DFT results

In experiments on YN (Fm-3m), the volume is 14.65 Å³/atom (diffraction).
Q: What does r²SCAN give for rock-salt YN [Fm-3m]?
A: The volume is 15 Å³ per atom.